cubic perovskite O₃PbZr
functional: GGA-PBE
D_calc: 7.893 g/cm^3
average nearest-neighbor distance: 2.262 Å
lattice constant a: 4.177 Å
⟨d_NN⟩ (Pb site, 12-fold coordination): 2.954 Å
observed: density 7.9826 g/cm³ (cubic perovskite, 520 K, X-ray density from lattice constant), a = 4.161 Å (cubic perovskite, 520 K)

thallium selenide (TlSe) (Pm3̄m)
functional: GGA-PBE
D_calc: 8.884 g/cm^3
average nearest-neighbor distance: 3.252 Å
lattice constant a: 3.755 Å
shortest distance between thallium and a neighbouring atom: 3.252 Å
observed: TlSe (tetragonal, I4/mcm): density 8.2 g/cm³

ordered YPtP₀.₅Sb₀.₅ (R3m)
functional: GGA-PBE
D_calc: 8.819 g/cm^3
average nearest-neighbor distance: 2.730 Å
lattice constant a: 4.590 Å
unit-cell edge length c: 22.31 Å
⟨d_NN⟩ (P site, 4-fold coordination): 2.795 Å

cubic perovskite CaO₃Sn (Pm3̄m)
functional: r²SCAN
D_calc: 5.300 g/cm^3
average nearest-neighbor distance: 2.175 Å
lattice constant a: 4.016 Å
⟨d_NN⟩ (Sn site, 6-fold coordination): 2.008 Å
observed: a = 3.8 Å (diffraction); CaO3Sn (perovskite type, Pnma): density 5.572 g/cm³ (X-ray cell volume)

tantalum zinc silicide (Ta₂ZnSi) (Pmmm)
functional: GGA-PBE
D_calc: 11.92 g/cm^3
average nearest-neighbor distance: 2.799 Å
lattice constant a: 2.839 Å
lattice parameter b: 3.917 Å
unit-cell edge length c: 5.704 Å
⟨d_NN⟩ (Si site, 12-fold coordination): 2.810 Å

cadmium copper chloride (CdCuCl₄) (I4̄)
functional: GGA-PBEsol
D_calc: 3.255 g/cm^3
average nearest-neighbor distance: 2.282 Å
lattice constant a: 6.604 Å
unit-cell edge length c: 7.433 Å
⟨d_NN⟩ (Cu site, 4-fold coordination): 2.242 Å

tin bismuth arsenide (Sn₆BiAs₃) (R3̄m)
functional: GGA-PBEsol
D_calc: 6.034 g/cm^3
average nearest-neighbor distance: 2.911 Å
lattice constant a: 9.821 Å
unit-cell edge length c: 11.33 Å
⟨d_NN⟩ (Bi site, 6-fold coordination): 3.135 Å

SnGeTi4O12 (C2)
functional: GGA-PBEsol
D_calc: 2.999 g/cm^3
average nearest-neighbor distance: 1.793 Å
lattice constant a: 15.01 Å
lattice parameter b: 5.595 Å
unit-cell edge length c: 9.461 Å
β angle of the conventional unit cell: 126.7 deg

platinum indium phosphide (Pt₅InP) (P4/mmm)
functional: GGA-PBE
D_calc: 16.49 g/cm^3
average nearest-neighbor distance: 2.561 Å
lattice constant a: 3.994 Å
unit-cell edge length c: 7.076 Å
average distance from the Pt site to its first coordination shell: 2.709 Å
observed: a = 3.95, c = 6.981 Å (powder, Rietveld refinement)

calcium titanium tin oxide (CaTi₂SnO₆) (Fm3̄m)
functional: GGA-PBEsol
D_calc: 5.003 g/cm^3
average nearest-neighbor distance: 2.098 Å
lattice constant a: 7.749 Å
⟨d_NN⟩ (Ca site, 12-fold coordination): 2.740 Å

Nb2CoInS2 (Pm)
functional: GGA-PBE
D_calc: 7.048 g/cm^3
average nearest-neighbor distance: 2.351 Å
lattice constant a: 5.249 Å
lattice parameter b: 3.291 Å
unit-cell edge length c: 6.130 Å
β angle of the conventional unit cell: 109.5 deg

ordered ZrS₀.₅Se₁.₅ (P3m1)
functional: PBE+D3(BJ)
D_calc: 5.277 g/cm^3
average nearest-neighbor distance: 2.659 Å
lattice constant a: 3.633 Å
unit-cell edge length c: 24.86 Å
⟨d_NN⟩ (Zr site, 6-fold coordination): 2.672 Å